DFT results

| Crystal | Space group | System | Theory | Remark | Result | measured |
|---|---|---|---|---|---|---|
| Nb₃Ir₂NiZnAl₂ | Amm2 | - | MACE-MPA-0 (machine-learned potential) | - | energy of formation -0.5 eV per atom | - |
| KRhF₆ | R3̄ | at 15 GPa | hybrid DFT (HSE06) | without LO-TO splitting | top optical phonon 703 cm⁻¹ | - |
| LaZrAs | P4/nmm | - | HSEsol | - | calculated band gap 0.0 eV | - |
| Cu₄ZrTe₄ | I4̄2m | - | DFT-PBEsol | - | energy of formation -0.3 eV per atom | - |
| Ni2Co3Pd | P-6m2 | -1.5% biaxial strain in the (11-20) plane, other dimensions held | hybrid DFT (HSE06) | doubtful: the run may have ended in a false, metastable or unconverged electronic or spin state | density of states within about 0.2 eV of the Fermi level 0.340 states/eV per atom; spin polarisation near the Fermi level -34.49 %; largest spin moment on one atom 2.222 μB; energy relative to the unstrained cell -102.1 meV/atom; mean in-plane stress, positive in tension -6.425 GPa | - |
| CrMn₂Ni | P4/mmm | +0.75% uniaxial strain along [100] | DFT (LDA) | doubtful | net moment 1.1 μB per atom | - |
| NiAuTe | F4̄3m | on the lattice of NiCuTe | r2SCAN+rVV10 | - | calculated band gap 0.0 eV | - |
| ordered Mg₀.₂Zn₀.₈Se₀.₄Te₀.₆ | R3m | +2% uniaxial strain along [1-100] | HSE12 | - | lowest optical phonon at the zone centre (negative if imaginary) 29.03 cm⁻¹ | - |
| EuAg₃Ga | I4mm | - | DFT-PBEsol | - | calculated band gap 0.0 eV | - |
| ZrRu₂In | Fm3̄m | - | DFT-PBEsol | - | resistivity at 300 K 27 μΩ cm | - |
| TaZnGaAl | I4̄m2 | - | hybrid DFT (HSE06) | - | bulk modulus 134 GPa | - |
| ordered BaZn₀.₅Cd₀.₅Sn | C2/m | - | DFT (r2SCAN) | - | density of states within about 0.4 eV of the Fermi level 0.275 states/eV per atom; highest zone-centre vibration of the computed cell 170.5 cm⁻¹ | - |
| PtSiS | Pca2₁ | - | hybrid DFT (HSE06) | - | calculated band gap 1.8 eV | - |
| Heusler Co₂MnGa | Fm3̄m | +2% biaxial strain in the (111) plane, other dimensions held | DFT (r2SCAN) | - | lowest optical phonon at the zone centre (negative if imaginary) 195.3 cm⁻¹ | - |
| MgPbZnSnTe4 | P2/m | - | optB88-vdW | doubtful: it includes the strain energy of another functional's geometry | energy of formation -0.4 eV per atom | - |
| FePt | Fddd | - | SevenNet-l3i5 (machine-learned potential) | - | volume 14 Å³ per atom | FePt (P4/mmm): volume 13.80 Å³/atom (diffraction) |